hexagonal LuZn3N3 (P63/mmc, No. 194) by DFT-HSE06 → calculated smallest direct band-gap energy Eg,dir 1.66 eV, calculated density 8.11 g/cm^3, energy above the lowest-energy combination of other phases 13 meV per atom
monoclinic Mn7S2Cl10 (C2/m, No. 12) by r²SCAN+U → mean atomic volume 23 Å^3/atom
hexagonal CeB3N4 (P-62c, No. 190) by DFT-PBE → calculated density 5.26 g/cm^3, energy above the lowest-energy combination of other phases 147 meV per atom, atomization energy per atom 6.69 eV/atom
SrCaFe2O5 (Cc) by r²SCAN+U → mean atomic volume 13 Å^3/atom
tetragonal CsGa4As3Se2 (P-4m2, No. 115) by DFT-r2SCAN → calculated density 5.15 g/cm^3, energy above the lowest-energy combination of other phases 37 meV per atom, atomization energy per atom 3.27 eV/atom
trigonal LiCuGe3Te4 (P3m1, No. 156) by r²SCAN+D4 → ΔEf -0.2 eV/atom
orthorhombic Fe3Co3AsP2 (Imm2, No. 44) by DFT-r2SCAN → calculated density 6.82 g/cm^3, energy above the lowest-energy combination of other phases 129 meV per atom, atomization energy per atom 4.44 eV/atom, electronic DOS g(EF) 0.24 per eV per atom
trigonal Rb2NaCrI6 (P-3m1, No. 164) by DFT-r2SCAN → ΔEf -1.2 eV/atom
KB5C (Pmc21) by DFT-PBE → calculated band gap 1.3 eV
K2VBr4 (Cmmm) by r²SCAN+U → ΔEf -1.6 eV/atom
monoclinic NaNiCo2O6 (C2/m, No. 12) by DFT-r2SCAN → calculated band gap 0.0 eV
orthorhombic Tl2O3 (thallium sesquioxide) (Pmma, No. 51) by DFT-HSE06 → calculated band gap 0.0 eV [experiment: Tl2O3 (Ia-3): band gap = 1.4 eV (degenerate n-type)]
tetragonal KNi4Be2As2 (P4/mmm, No. 123) by DFT-r2SCAN → B0 71 GPa
cubic LiI (lithium iodide) (Im-3, No. 204) by DFT-HSE06 → mean atomic volume 89 Å^3/atom [experiment: LiI (Fm-3m): volume = 27.00 Å³/atom (diffraction)]
cubic RaZrSe3 (Pm-3m, No. 221) by r²SCAN+rVV10 → ΔEf -1.9 eV/atom
monoclinic GeBrCl (C2/m, No. 12) by rev-vdW-DF2 → total magnetic moment per atom 0.0 μB/atom
monoclinic Cu3ScS3 (P21/m, No. 11) by DFT-HSE06 → total magnetic moment per atom 0.0 μB/atom
tetragonal Ba2VO4 (I4/mmm, No. 139) by DFT-HSE06 → total magnetic moment per atom 0.0 μB/atom
orthorhombic CsPd2AuSe4 (Cmmm, No. 65) by r²SCAN+rVV10 → ΔEf -0.5 eV/atom
rhombohedral Co3VO6 (R3, No. 146) by r²SCAN+U → maximum magnetic moment on an individual atom 2.54 μB, saturation magnetization 0.00 T, energy change from FM to the most stable non-FM ordering -10 meV per magnetic atom
FeTaO4 (P-421m) by r²SCAN+U → calculated density 7.48 g/cm^3, energy above the lowest-energy combination of other phases 11 meV per atom
orthorhombic W2CrB5 (Amm2, No. 38) by DFT-r2SCAN → calculated density 10.97 g/cm^3, atomization energy per atom 6.58 eV/atom, electronic DOS g(EF) 0.21 per eV per atom
trigonal Na3GdO3 (P-31m, No. 162) by DFT-r2SCAN → calculated density 4.45 g/cm^3, energy above the lowest-energy combination of other phases 167 meV per atom, atomization energy per atom 4.35 eV/atom
LiRuO3 (R32) by DFT-r2SCAN → mean atomic volume 10 Å^3/atom